Calculated properties

2H-GaS by r2SCAN+rVV10 => aa component of the lattice thermal conductivity tensor at 300 K (BTE with r2SCAN force constants) 40.27 W/(m K), phonon thermal conductivity along b at 300 K from r²SCAN Boltzmann transport calculations 40.27 W/(m K), lattice thermal conductivity along the c axis at 300 K (BTE, r2SCAN) 3.02 W/(m K), phonon mean free path at which the normalized cumulative κL reaches 0.5 (BTE with r2SCAN, T = 300 K) 138.7 nm, isotropic average of the lattice thermal conductivity tensor at 300 K without isotopic disorder (phonon Boltzmann equation, r2SCAN meta-GGA) 29.89 W/(m K), relative weight of four-phonon processes in the scattering of heat-conducting phonons at 300 K (r2SCAN Boltzmann transport) 11.6 %; vs experiment: thermal conductivity = 10 W/(m K) (single crystal, in the basal plane, 295 K, steady-state heat flow)
trigonal Y2N(01-11) surface (P-3m1, no. 164) by r2SCAN+rVV10 => γ_surf 1.18 J m⁻²